Calculated properties

r²SCAN predicts that YbZnPb(10-10) surface in P63mc (8.1 Å thick layer) (remark: doubtful) has a DOS within ~0.2 eV of EF of 2.069 states/eV per atom.
DD-r2SCANH gives the point defect Sn_{Mo} in 2H-MoSe2 (1 in every 8 substituted) a total spin magnetic moment of the cell of 2 Bohr magnetons and a largest atomic spin magnetic moment of 0.414 Bohr magnetons.
SOGGA predicts that a film, in (001) orientation, of Pt6Cu5Sb (thickness: approx. 12 Å, indexing: ordered cell, substitution: Ni for outermost Cu) has a theoretical band gap of 0.00 eV.
HISS gives K2TlPO4(100) surface in Imm2 (8.5 Å thick layer) a theoretical band gap of 3.95 eV.
PBEsol gives Zr2V3Ir(10-10) surface in P63/mmc (13.3 Å thick layer) a work function φ of 3.76 eV.
r²SCAN gives Sr2ScZrO6(010) surface in P21/c (11.6 Å thick layer) a specific surface energy of 1.15 J m-2.
MN15-L predicts that Ba2Mg6Sn3 in P31m has a DOS within ~0.4 eV of EF of 0.371 states/eV per atom.
r²SCAN predicts that the point defect Ge_{In} in InNbO4 in Pnc2 (1 in every 4 substituted) has a lattice parameter a of 5.143 angstrom, a unit-cell edge length b of 4.767 angstrom, a unit cell dimension c of 5.735 angstrom, a mean dopant–neighbour distance over the 6 closest atoms of 1.965 angstrom and a ΔV/V (per-atom volumes) of -3.643 %.
r²SCAN predicts that the neutral point defect Nb_{Ta} (site 2 of 4) in Ta5Nb2MoC8 in C2/m (32-atom supercell, referenced to the pure elements) has an E_form of 0.08 eV.
HSE06+D3 predicts that a two-dimensional crystal of Mg3Sn5O8 in Cmm2 (N = 2 layers) has a theoretical smallest direct gap of 1.946 eV.
r²SCAN gives Sn2Ge3 in Cm a DOS within ~0.4 eV of EF of 0.072 states/eV per atom.
r²SCAN gives Si substituting for Ge in Sc2Rh5B2Ge in P4/mbm (1 in 4) a lattice parameter a of 9.128 angstrom, a unit cell dimension c of 3.138 angstrom, a mean dopant–neighbour distance over the 8 closest atoms of 2.561 angstrom and a ΔV/V (per-atom volumes) of -0.507 %.
HSE06 predicts that the point defect H_{N} (site 1 of 2) in Nb3CN2 in P21 (1 in every 8 substituted) has a DOS within ~0.4 eV of EF of 0.261 states/eV per atom.
PET-MAD-S 1.6 (machine-learned potential) gives SrPdTe in P-6m2 a bulk modulus B of 60 GPa.
PBEsol gives BaAl2S2Se2 in Cccm a heat of formation of -1.39 eV atom⁻¹.
r²SCAN predicts that the point defect Cu_{Au} in La2AuGa7 in P-4m2 (1 in every 4 substituted) has a DOS within ~0.4 eV of EF of 0.274 states/eV per atom.
PBEsol+DMFT predicts that the (10-10) surface of Ti2FeAl3 in P63/mmc (13.1 Å film) has a maximum long-time d-shell magnetic moment in the paramagnetic phase of 0.568 Bohr magnetons, a largest instantaneous d-shell moment m_inst of 1.840 Bohr magnetons and a ratio of the quasiparticle effective mass to the band mass of 1.387.
HSE06 predicts that GdNbO4 in C2/c has a theoretical largest Eg near the Fermi energy of 5.140 eV, a theoretical highest occupied to lowest unoccupied eigenvalue gap of 5.140 eV and a largest atomic spin magnetic moment of 6.940 Bohr magnetons. Measurements on it find a band gap of 4.93 eV (monoclinic fergusonite, powder, UV-vis diffuse reflectance).
PBEsol gives the point defect Ge_{Cu} (site 1 of 2) in kesterite Cu2ZnSnSe4 in I-4 (1 in every 8 substituted) a theoretical highest occupied to lowest unoccupied eigenvalue gap of 0.000 eV.
r²SCAN predicts that K3Rb5Pd4S4Se4 in P1 has a formation energy referenced to the Cm phases of Rb2PdSSe and K2PdSSe of 3.367 meV per atom.
PBEsol predicts that In substituting for Au (next to 6 Al and 4 Au) in Au3Al2 in Pnma (1 in 24) has a DOS within ~0.4 eV of EF of 0.229 states/eV per atom.
HSE06 gives the (010) surface of La2CuSi2 in C2/m (8.4 Å film) a DOS within ~0.2 eV of EF of 0.540 states/eV per atom.
HSE06 gives the point defect Mo_{Ni} in D019 Ni3In (1 in every 18 substituted) a DOS within ~0.4 eV of EF of 0.287 states/eV per atom, a spin polarisation in the vicinity of the Fermi level of -3.22 %, a total spin magnetic moment of the cell of 13.57 Bohr magnetons and a largest atomic spin magnetic moment of 1.095 Bohr magnetons.
HSE06 gives the neutral point defect V_{Al} (site 3 of 3) in Rh4PtAl5 in P4/mmm (40-atom supercell, referenced to the pure elements) (remark: doubtful: it includes the strain energy of another functional's geometry) an E_form of 2.94 eV.